magnesium metagermanate ilmenite, +1% uniaxial strain along [0001] | mBJ | calculated direct band gap: 6.125 eV; vs measured: unstrained MgGeO3 (Pbca): optical gap = 5.68 eV (polycrystal, 295 K, diffuse reflectance)
LiSeO3F (C2/m) | HSE06+D3(BJ) | calculated direct band gap: 6.112 eV
tetragonal AlGaSe5 (I-4), at 2 GPa | HSE06 | calculated direct band gap: 2.474 eV
monoclinic ordered LuAl0.5Ga0.5N2 (C2/m) | PBEsol | calculated direct band gap: 1.605 eV